First-principles data

Compound; Symmetry; System; Functional; Remark; Result; expt.
YBi intermetallic; Pm-3m, cubic; -; MACE-MPA-0 (machine-learned potential); doubtful: the cell is unstable against strain in DFT; "elastic constant C11 42.12 GPa; elastic constant C12 52.30 GPa; elastic constant C44 -8.32 GPa"; -
CdHg3Zn4Se8; P3m1; +0.8% biaxial strain in the (10-10) plane; DFT-HSE06; -; theoretical band gap 0.64 eV; -
Pb3ZrTi2O9; Cm; -; LAK; doubtful: it includes the strain energy of another functional's geometry; formation energy -2.73 eV per atom; -
ordered SnSe1.5Te0.5; P-6m2, hexagonal; -; SCAN+rVV10; -; theoretical band gap 0.00 eV; -
fcc Ni; -; -1.5% uniaxial strain along [111]; TPSS; -; volume 10.4 Å³ per atom; unstrained Ni (Fm-3m): volume 10.94 Å³/atom (293 K, diffraction)
NbBSe; R-3m; -; DFT-HSE06; doubtful: it includes the strain energy of another functional's geometry; formation energy -0.96 eV per atom; -
OsS2Br12; C2/m; -; r2SCAN+rVV10; -; mean distance from the S site to its 3 nearest neighbours 2.253 Å; -
BrMgO6Tl; P312, trigonal; on the lattice of MgTlO6I; SevenNet-0 (machine-learned potential); -; bulk modulus 93 GPa; -
Ge2H12B2N2; P21/c; at 2 GPa; r2SCAN+rVV10; -; hole mass (harmonic mean over directions) 1.336 m_e; -
AuCu3Sn4 intermetallic; C2/m, monoclinic; -0.8% biaxial strain in the (100) plane; DFT-r2SCAN; -; volume 19.5 Å³ per atom; -
AcMnO6Te; P-31c, trigonal; -; DFT-PBEsol; -; volume 14.0 Å³ per atom; -
CuAu-ordered CuInS2; P-4m2, tetragonal; +0.8% biaxial strain in the (001) plane; PBE0; -; "onset of strong absorption (10 per μm) 2.504 eV; reflectance at 589 nm 22.42 %; refractive index at 589 nm 2.748; extinction coefficient at 589 nm 0.347; refractive index at 193 nm 2.418; extinction coefficient at 193 nm 1.502"; unstrained CuInS2 (chalcopyrite, I-42d): refractive index 2.6
Lu3Bi3Al2N (lutetium bismuth aluminum nitride); Fmm2, orthorhombic; -; HISS; doubtful: it relaxed to a cell whose proportions differ from the given one's by over 8%; theoretical band gap 0.00 eV; -
Mg4RhPd2Ag intermetallic; R-3m, rhombohedral; -1.5% biaxial strain in the (11-20) plane; PBEsol+DMFT; -; "largest lasting moment of a d shell in the paramagnet 0.044 μB; largest instantaneous moment of a d shell 0.868 μB; mass enhancement of the quasiparticles 1.018"; -
MnCrSi2; P21; -; DFT-r2SCAN; -; "density of states within about 0.2 eV of the Fermi level 0.268 states/eV per atom; spin polarisation near the Fermi level -47.98 %; largest spin moment on one atom 1.899 μB"; -
cubic Al3Ti; -; +0.75% biaxial strain in the (001) plane; DFT-r2SCAN; -; "reflectance at 589 nm 49.70 %; refractive index at 589 nm 3.441; extinction coefficient at 589 nm 2.765; refractive index at 193 nm 0.999; extinction coefficient at 193 nm 3.296"; -